Computed values

PBE+D3(BJ) gives BiAsSe$_2$Te (#160) a crystal density of 7.100 g/cm³, a mean nearest-neighbor separation of 2.807 angstrom, an a-axis lattice constant of 4.044 angstrom, a c of 28.21 angstrom and a mean distance between the arsenic site and the 6 closest atoms of 2.820 angstrom.

PBE+D3(BJ) predicts that SnTiS$_4$ (#164) has a crystal density of 3.995 g/cm³, a mean nearest-neighbor separation of 2.497 angstrom, an a-axis lattice constant of 3.531 angstrom, a c of 11.35 angstrom and a mean distance between the titanium site and the 6 closest atoms of 2.449 angstrom.

r²SCAN gives rocksalt strontium sulfide a crystal density of 3.593 g/cm³, a mean nearest-neighbor separation of 3.024 angstrom, an a-axis lattice constant of 6.048 angstrom and a mean distance between the sulfur site and the 6 closest atoms of 3.024 angstrom. Experimentally, it has a density of 3.7 g/cm³ (cubic, 288 K) and a = 6.02 Å (298 K).

PBE predicts that TiMoCoAl$_5$ (#123) has a crystal density of 4.767 g/cm³, a mean nearest-neighbor separation of 2.649 angstrom, an a-axis lattice constant of 3.746 angstrom, a c of 8.384 angstrom and a mean distance between the molybdenum site and the 12 closest atoms of 2.791 angstrom.

LDA predicts that rhombohedral tin telluride has a crystal density of 6.749 g/cm³, a mean nearest-neighbor separation of 3.111 angstrom, an a-axis lattice constant of 4.409 angstrom, a c of 10.80 angstrom and a mean distance between the tin site and the 6 closest atoms of 3.118 angstrom. In experiments on SnTe (cubic, Fm-3m), the density is 6.445 g/cm³ (298 K).

PBE+D3(BJ) gives ordered SbCl$_{1.5}$Br$_{1.5}$ (#6) a crystal density of 3.695 g/cm³, a mean nearest-neighbor separation of 2.747 angstrom, an a-axis lattice constant of 6.590 angstrom, a length of lattice vector b of 7.067 angstrom, a c of 11.38 angstrom and a β angle of the conventional unit cell of 90.92 °.

rev-vdW-DF2 predicts that ScB$_2$P$_3$ (#63) has a crystal density of 3.124 g/cm³, a mean nearest-neighbor separation of 1.969 angstrom, an a-axis lattice constant of 3.312 angstrom, a length of lattice vector b of 20.81 angstrom, a c of 4.920 angstrom and a mean distance between the scandium site and the 3 closest atoms of 2.501 angstrom.

PBEsol predicts that GaBAsSb (#156) has a crystal density of 5.904 g/cm³, a mean nearest-neighbor separation of 2.257 angstrom, an a-axis lattice constant of 3.302 angstrom, a c of 8.256 angstrom and a mean distance between the boron site and the 4 closest atoms of 2.095 angstrom.

PBEsol predicts that CrFeB$_8$ (#12) has a crystal density of 4.467 g/cm³, a mean nearest-neighbor separation of 1.774 angstrom, an a-axis lattice constant of 7.067 angstrom, a length of lattice vector b of 2.933 angstrom, a c of 7.052 angstrom and a β angle of the conventional unit cell of 98.75 °.

PBE gives cubic perovskite KNiF3 (Pm-3m) (+1.2% uniaxial strain along [110]) a crystal density of 3.838 g/cm³, a mean nearest-neighbor separation of 2.194 angstrom, a shortest K–neighbor distance in the first coordination shell of 2.853 angstrom, a maximum first-shell K–neighbour separation r$_{max}$ of 2.901 angstrom and a mean transverse normal strain of -0.361 %. Experimentally, unstrained KNiF3 (perovskite, Pm-3m) has a density of 3.99 g/cm³.

r²SCAN predicts that Na$_4$CuO$_3$ (#9) has a crystal density of 2.998 g/cm³, a mean nearest-neighbor separation of 2.078 angstrom, an a-axis lattice constant of 5.441 angstrom, a length of lattice vector b of 14.90 angstrom, a c of 5.627 angstrom and a β angle of the conventional unit cell of 98.89 °.

PBEsol predicts that CuPt-ordered GaP$_{0.5}$As$_{0.5}$ has a crystal density of 4.777 g/cm³ and a mean nearest-neighbor separation of 2.378 angstrom.

PBE predicts that MgZnCl4 (I41/amd) has a crystal density of 3.031 g/cm³, a mean nearest-neighbor separation of 2.737 angstrom, an a-axis lattice constant of 6.330 angstrom, a c of 12.66 angstrom and a mean distance between the chlorine site and the 4 closest atoms of 2.741 angstrom.

PBE predicts that FeMn$_2$Ni (#123) (remark: not the ground state; doubtful) has a crystal density of 8.473 g/cm³, a mean nearest-neighbor separation of 2.481 angstrom, an a-axis lattice constant of 2.481 angstrom, a c of 7.146 angstrom and a mean distance between the manganese site and the 12 closest atoms of 2.496 angstrom.

PBE predicts that Ni$_3$Cu (#139) has a crystal density of 8.941 g/cm³, a mean nearest-neighbor separation of 2.504 angstrom, an a-axis lattice constant of 3.548 angstrom, a c of 7.070 angstrom and a minimum distance from Ni to any other atom of 2.504 angstrom.

PBE predicts that PbSi$_6$C$_7$ (#119) has a crystal density of 4.757 g/cm³, a mean nearest-neighbor separation of 1.930 angstrom, an a-axis lattice constant of 3.177 angstrom, a c of 31.80 angstrom and a mean distance between the lead site and the 4 closest atoms of 2.221 angstrom.

PBEsol predicts that Ba2AlTaO6 (P4/mmm) has a crystal density of 7.561 g/cm³, a mean nearest-neighbor separation of 2.127 angstrom, an a-axis lattice constant of 3.992 angstrom, a c of 7.974 angstrom and a mean distance between the aluminum site and the 6 closest atoms of 2.002 angstrom.

rev-vdW-DF2 gives BaGeH$_4$ (#129) a crystal density of 4.450 g/cm³, a mean nearest-neighbor separation of 2.126 angstrom, an a-axis lattice constant of 4.081 angstrom, a c of 9.588 angstrom and an avg. 1NN shell distance (H site) of 2.560 angstrom.

PBE predicts that HfTi$_2$NiSi$_4$ (#6) has a crystal density of 6.236 g/cm³, a mean nearest-neighbor separation of 2.461 angstrom, an a-axis lattice constant of 5.099 angstrom, a length of lattice vector b of 3.701 angstrom, a c of 6.324 angstrom and a β angle of the conventional unit cell of 96.48 °.

PBE gives Mg$_2$SnSiP$_4$ (#5) a crystal density of 2.850 g/cm³, a mean nearest-neighbor separation of 2.383 angstrom, an a-axis lattice constant of 12.44 angstrom, a length of lattice vector b of 5.834 angstrom, a c of 11.61 angstrom and a β angle of the conventional unit cell of 117.9 °.

r²SCAN predicts that LaIr$_5$ (#191) has a crystal density of 17.11 g/cm³, a mean nearest-neighbor separation of 2.723 angstrom, an a-axis lattice constant of 5.351 angstrom, a c of 4.305 angstrom and a mean distance between the lanthanum site and the 18 closest atoms of 3.319 angstrom. Experiment gives it a = 5.399, c = 4.203 Å (diffraction).

PBE gives Na$_2$NiCoAs$_2$ (#115) a crystal density of 4.786 g/cm³, a mean nearest-neighbor separation of 2.589 angstrom, an a-axis lattice constant of 3.965 angstrom, a c of 6.919 angstrom and a mean distance between the nickel site and the 4 closest atoms of 2.383 angstrom.

PBEsol predicts that VSi$_3$ (#223) has a crystal density of 4.245 g/cm³, a mean nearest-neighbor separation of 2.434 angstrom, an a-axis lattice constant of 4.729 angstrom and a mean distance between the silicon site and the 14 closest atoms of 2.748 angstrom.

r²SCAN gives tantalum pentoxide (#65) a crystal density of 7.564 g/cm³, a mean nearest-neighbor separation of 1.936 angstrom, an a-axis lattice constant of 3.845 angstrom, a length of lattice vector b of 13.06 angstrom, a c of 3.865 angstrom and a minimum distance from Ta to any other atom of 1.903 angstrom. When Ta2O5 (orthorhombic) is measured, the density is 8.02 g/cm³ (theoretical density).